First-principles data

Compound  Space group  Case  Method  Remark  Result  lab value
orthorhombic NiGe (001) surface  Pnma  11.5 Å thick layer  DFT (LDA)  -  mean density of states in a window of roughly ±0.2 eV centred on E_F 0.458 states/eV per atom  -
Mg₂SnO₄ (010) surface  Pbam  14.7 Å thick layer  HSE06@PBE  -  calculated E_g^dir 4.800 eV  -
3R-CuInO₂ (112̄0) surface  -  10.1 Å thick layer  vdW-DF-cx  -  valence band maximum below the vacuum level 4.7 eV  -
Pt5PdSi3  C2  (100) surface, 18.4 Å film  DFT-r2SCAN  doubtful  mean density of states in a window of roughly ±0.2 eV centred on E_F 0.349 states/eV per atom  -
CaFCl (112̄0) surface  P6₃/mmc  9.8 Å thick layer  DFT-r2SCAN  -  surface energy γ 0.7 J/m2  -
Au₅Sb  R32  cadmium incorporated on the antimony sublattice (Cd_Sb), substituted fraction x = 1/4  rev-vdW-DF2  doubtful: it includes the strain energy of another functional's geometry  ΔE_sub -1.2 eV  -
OsSe2  Pa-3  (001) surface, 11.9 Å film  DFT-PBEsol  -  valence band maximum below the vacuum level 4.8 eV  -
InAlO₃ (101̄0) surface  P6₃/mmc  5.6 Å thick layer  DFT-PBEsol  -  electron affinity χ 4.5 eV  -
HgTe (101̄0) surface  P3₂21  5.5 Å thick layer  HSE06@PBE  -  calculated E_g^dir 1.042 eV  bulk HgTe (F-43m): band gap = 0 eV (a semimetal, at an unstated temperature)
stishovite (SiO2)  P42/mnm  neutral Si vacancy, 24-atom cell  DFT-PBEsol  doubtful: the moment doesn't fit the electron count, so bands are partly filled on this k-mesh  net spin magnetization integrated over the cell 3.071 μB; largest single-site spin moment (m_max) 0.453 μB  -
Si₂CGe  P4̄m2  -  DFT-PBEsol  -  lattice parameter a 3.419 angstrom; unit-cell edge length c 5.132 angstrom  -
PtPdSi  I-4m2  (100) surface, 10.1 Å film  MACE-MPA-0 (machine-learned potential)  doubtful  surface energy γ 1.3 J/m2  -
B2 RuAl  Pm-3m  -  PET-OMat-S (machine-learned potential)  -  ΔE_f -0.6 eV atom⁻¹  formation enthalpy = -109 kJ/mol (calorimetry)
AlN  F-43m  (110) surface, 7.7 Å film  DFT-PBEsol  -  surface energy γ 2.4 J/m2  -
W₂S₃Se  Pmn2₁  two-dimensional structure, number of layers: 2  PBE+D3(BJ)  doubtful  m_e* 0.51 mₑ  -
Re2N  P63/mmc  O substituting for N, 1 in 8  DFT-PBEsol  -  mean density of states in a window of roughly ±0.4 eV centred on E_F 0.380 states/eV per atom  -
Al4BSb3As2  Cm  -  PBE+D4  doubtful  m_e* 0.24 mₑ  -
ZrTe₂  P3̄m1  two-dimensional structure, number of layers: 3  DFT (LDA)  -  mean density of states in a window of roughly ±0.2 eV centred on E_F 0.333 states/eV per atom  -
AgCrSe₂  R3m  +1% biaxial strain in the (0001) plane  DFT-PBE  -  largest single-site spin moment (m_max) 2.855 μB  unstrained AgCrSe2 (R3m): ordered moment = 2.7 μB (for Cr, neutron diffraction)
L12 TaIr₃ (111) surface  -  9.1 Å thick layer  DFT-r2SCAN  -  electron work function 5.3 eV  -
SnSi₃Ge₄  P4̄3m  neutral tin-site vacancy (V_Sn), 32-atom supercell, elemental reference states  BLYP  -  formation energy E_f 2.1 eV  -
In₃GaSe₂S₂  P3m1  neutral indium-site vacancy (V_In) (site 2 of 3), 32-atom supercell at +1.5% (0001) epitaxial strain  r2SCAN+D3(BJ)-ATM  doubtful: the moment doesn't fit the electron count, so bands are partly filled on this k-mesh  net spin magnetization integrated over the cell 0.556 μB; largest single-site spin moment (m_max) 0.040 μB  -
InAl₂GaO₆  Cm  -  PBE0@PBE  -  calculated band gap 5.1 eV  -
HfNi₃  R3̄m  -  DFT-PBEsol  -  mean density of states in a window of roughly ±0.4 eV centred on E_F 0.263 states/eV per atom  -